First-principles data

Task: estimate the HSE06+D3 result for tetragonal ZnInAlTe4 (I-4).
Answer: calculated least direct gap 2.04 eV, calculated band gap with spin-orbit coupling 1.46 eV, density 5.55 g/cm³ and energy above competing phases 2 meV/atom

Task: estimate the r2SCAN+U result for the (011) surface plane of triclinic Y16Mo15O48Te (P-1) (remark: may be polar).
Answer: surface energy 1.6 J/m2

Q: What does r2SCAN meta-GGA give for the (100) surface plane of tetragonal CaPdF4 (I4/mcm)?
A: The ionization energy is 7.0 eV.

Q: What does r2SCAN meta-GGA give for the (012) surface of MgNiIn (Fddd) (no spin)?
A: The work function is 3.9 eV.

Task: estimate the r2SCAN+rVV10 result for orthorhombic La2SnO (Cmcm).
Answer: density 6.26 g/cm³, energy above competing phases 27 meV/atom, cohesive energy 5.78 eV/atom and states at Fermi level 0.09 per eV per atom

Q: What does an optimally tuned hybrid (PBE-based, with a spin-orbit correction) give for monoclinic CuNbO3 (C2/m)?
A: The calculated excess of the least direct gap over the band gap, by the optimally tuned hybrid is 0.04 eV.

When Ta5N6 (P63/mcm) is measured, the volume is 10.92 Å³/atom (diffraction).
Q: What does r2SCAN meta-GGA give for hexagonal Ta5N6 (P63/mcm)?
A: The volume is 11 Å³/atom.

Q: What does r2SCAN meta-GGA give for orthorhombic Hf3ZnN (Cmcm)?
A: The elongation of the equilibrium shape is 1.02, the flatness of the equilibrium shape is 1.05, the share of the equilibrium shape on its main form of face is 31 %, the mean surface energy of the equilibrium shape is 2.126 J/m², the formation energy of a 5 nm particle is -0.706 eV per atom and the sphericity of the equilibrium shape is 0.95.

Task: estimate the a Pourbaix diagram (r2SCAN, with tabulated energies of ions and oxides) result for 6H-SiC (P63mc) (pH: 7).
Answer: driving force to decompose in water at pH 7 and 1.23 V 6.40 eV per atom, share of its atoms other than O and H that dissolve or leave as gas at pH 7 and 1.23 V 100 % and volume of the solids with oxygen that it turns into at pH 7 and 1.23 V, over its own 0.0

Task: estimate the r2SCAN meta-GGA result for hexagonal Sr2NiGe3 (P6/mmm).
Answer: calculated band gap 0.0 eV

Task: estimate the HSE06 hybrid DFT result for trigonal AlAsO4 (P3121).
Answer: calculated least direct gap 6.40 eV

Task: estimate the r2SCAN meta-GGA result for chalcopyrite BeGeN2.
Answer: density 4.95 g/cm³, energy above competing phases -158 meV/atom and cohesive energy 5.07 eV/atom